First-principles data

Task: estimate the CHGNet 0.3.0+D3(BJ) (machine-learned potential) result for monoclinic Ta₂MgO₆ (C2/m).
Answer: cell volume per atom 12.5 Å³ per atom
Experiment gives Ta2MgO6 (P42/mnm) a volume of 11.38 Å³/atom (diffraction).

Q: What does r2SCAN+SOC give for tetragonal PtLaGe₂Si (I4mm)?
A: The cell volume per atom is 19.6 Å³ per atom.

Q: What does HSE06 give for hexagonal Ni₂Pd₃La (P6/mmm)?
A: The calculated bandgap energy is 0.00 eV.

Task: estimate the PET-OMat-S (machine-learned potential) result for CoPb2 (C2/m).
Answer: modulus of rigidity (Hill average) 17.38 GPa, polycrystalline Young's modulus (Hill) 46.39 GPa, Poisson's ratio from the Hill-averaged bulk and shear moduli 0.335, polycrystalline longitudinal sound velocity 2.470 km/s, transverse wave speed cT in a polycrystalline solid 1.231 km/s and Debye characteristic temperature from elastic data 144.9 K

Task: estimate the SevenNet-l3i5 (machine-learned potential) result for orthorhombic NpLi₃S₄ (Fmmm).
Answer: enthalpy of formation -1.26 eV per atom

Task: estimate the HSE06 result for trigonal Cs₃ClBr₂ (P3̄m1).
Answer: cell volume per atom 47.6 Å³ per atom

Task: estimate the PBEsol+DMFT result for orthorhombic PdPtCo₂ (Pmmm) (at the lattice parameters of Co₂PtCu).
Answer: largest paramagnetic-state d-shell local moment at long times 1.144 Bohr magnetons, largest instantaneous d-electron local moment 1.738 Bohr magnetons and quasiparticle mass enhancement 2.617

Task: estimate the r2SCAN result for tetragonal ZrHf₂Ge₂ (P4/mbm).
Answer: elastic modulus C33 206.2 GPa, elastic modulus C44 102.3 GPa, Poisson's ratio from the Hill-averaged bulk and shear moduli 0.231, polycrystalline longitudinal sound velocity 4.974 km/s, transverse wave speed cT in a polycrystalline solid 2.941 km/s and Debye characteristic temperature from elastic data 363.6 K

Q: What does r2SCAN give for Ga7As3Sb4 (R3)?
A: The CBM effective mass is 0.03 m_e.

Q: What does MACE-MPA-0 (machine-learned potential) give for orthorhombic Cu₂BeGeSe₄ (Ama2)?
A: The modulus of rigidity (Hill average) is 19.85 GPa, the polycrystalline Young's modulus (Hill) is 53.36 GPa, the Poisson's ratio from the Hill-averaged bulk and shear moduli is 0.344, the polycrystalline longitudinal sound velocity is 4.017 km/s, the transverse wave speed cT in a polycrystalline solid is 1.959 km/s and the Debye characteristic temperature from elastic data is 237.3 K.

Q: What does PBEsol give for Ba2CoAu (R3m) (on the lattice of Ba2IrAu)?
A: The electronic DOS in a window of about ±0.2 eV centered on the Fermi energy is 1.345 states/eV per atom, the spin polarization near the Fermi level is -43.33 % and the maximum local spin moment is 1.091 Bohr magnetons.

Task: estimate the PBEsol result for monoclinic ordered Zn₀.₅Hg₀.₅AsP (C2) (C2 configuration, 83% heteroatomic pairs).
Answer: volumetric mass density 6.180 g/cc, mean nearest-neighbor separation 2.379 Å, a-axis length 9.024 Å, b-axis lattice constant 7.338 Å, lattice parameter c 8.892 Å and angle β between the conventional lattice vectors a and c 119.3 degrees